When rhombohedral Ge₂SnN₄ in R3m is calculated with GGA-PBEsol (remark: doubtful: two programs disagree under PBEsol), the formation enthalpy is 0.0 eV atom⁻¹.
When rhombohedral B₃Al₄P₃As₄ in R3m is calculated with GGA-PBEsol, the electron effective mass is 0.33 m_0.
We ran DFT-LDA on antiperovskite Co₃InN and found that its density of states within about 0.4 eV of the Fermi energy is 0.951 states/eV per atom, its spin polarisation near the Fermi level is -20.86 % and its highest spin magnetic moment among all atomic sites is 0.675 μB.
We ran PET-OMat-S (machine-learned potential) on tetragonal YScPt in P4/nmm and found that its average volume per atom is 23 Å^3/atom.
When orthorhombic Si₅C in Imm2 is calculated with HSE, the formation enthalpy is 0.1 eV atom⁻¹.
When CuPt-ordered Ga₂PAs ((0001)-plane biaxial strain: +1%) is calculated with PBEsol on HSE06 bands + spin-orbit coupling (remark: doubtful), the electron mobility μ⊥ (perpendicular to the strained plane, T = 300 K) is 998.6 cm²/(V s). Experiment gives GaP0.5As0.5 (alloy, F-43m) an electron mobility of 250 cm²/(V s) (single crystal, film, 1.5e+17 carriers per cm³, 300 K, epitaxial, n-type, Se, Te or Sn doped).
When AlPS4 in I-4 is calculated with r²SCAN, the average volume per atom is 23 Å^3/atom. As measured, AlPS4 (P222) has a volume of 23.99 Å³/atom (diffraction).
We ran rev-vdW-DF2 on hexagonal ScNiAl in P6̄2m and found that its density of states within about 0.2 eV of the Fermi energy is 0.816 states/eV per atom.
We ran SCAN on orthorhombic Al₄N₃As in Pmm2 (remark: doubtful: it includes the strain energy of another functional's geometry) and found that its formation enthalpy is -1.1 eV atom⁻¹.
We ran PBEsol+SOC on trigonal CaAl₂Ge₂ in P3̄m1 (at the lattice parameters of YAl₂Ge₂) and found that its calculated Eg is 0.0 eV.
We ran GGA-PBEsol on tetragonal AuAgCu in I4mm (remark: without LO-TO splitting) and found that its maximum zone-center phonon frequency (no LO-TO splitting) is 200 cm^-1.
We ran HSE on tetragonal Cd₄SbAsCl₂ in I4̄ and found that its calculated density is 4.691 g cm⁻³, its mean NN distance is 2.661 Å, its length of lattice vector a is 6.179 Å, its unit-cell parameter c is 13.30 Å and its average distance from the Cl site to its 4 nearest neighbors is 2.854 Å.
We ran DFT-LDA on HgZnS2 in Pmn21 and found that its average volume per atom is 21 Å^3/atom.
When orthorhombic Pd₃Pt₃Cu₂ in Immm is calculated with HSE, the compression modulus is 199 GPa.
We ran r²SCAN on CdIn2SeTe3 in P1 and found that its electron effective mass is 0.14 m_0.
When rhombohedral Ge₅SSe₂Te₂ in R3̄m is calculated with PET-OMat-S (machine-learned potential), the compression modulus is 51 GPa.
We ran GGA-PBEsol on hexagonal V₃AlC₂ in P6₃/mmc and found that its compression modulus is 212 GPa.
When monoclinic Cu₂CdSiS₄ in Pc (at the lattice parameters of Cu₂ZnSiS₄) is calculated with GGA-PBEsol (remark: without LO-TO splitting), the maximum zone-center phonon frequency (no LO-TO splitting) is 547 cm^-1.
When monoclinic Mg₂V₂I₃Br₅ in Cm is calculated with evGW@r2SCAN (remark: not the ground state), the calculated Eg is 4.4 eV.
When Hf2ZrRh in P4/mmm is calculated with DFT-LDA (remark: doubtful), the average electron speed at the Fermi level is 3.226 10⁵ m/s.
We ran r2SCAN+D3(BJ) on triclinic Al₄SeS₃H₄ in P1 and found that its highest zone-center phonon frequency of the computed cell is 4367 cm^-1.
We ran r²SCAN on tetragonal Hf₂TaInC in P4/mmm and found that its lowest Γ-point phonon frequency excluding acoustic modes (imaginary reported as negative) is 74.10 cm^-1.
When Cd4S2SeTe in I-42m is calculated with Stillinger-Weber (force field), the Voigt–Reuss–Hill shear modulus is 31.54 GPa, the Young's modulus (Voigt–Reuss–Hill average) is 79.20 GPa, the c11 is 88.45 GPa, the c12 is 36.29 GPa, the c13 is 37.07 GPa and the c33 is 88.16 GPa.
When tetragonal LuNi₂Si₂ in I4/mmm (+1% [100] uniaxial strain) is calculated with GGA-PBEsol, the lowest Γ-point phonon frequency excluding acoustic modes (imaginary reported as negative) is 137.1 cm^-1.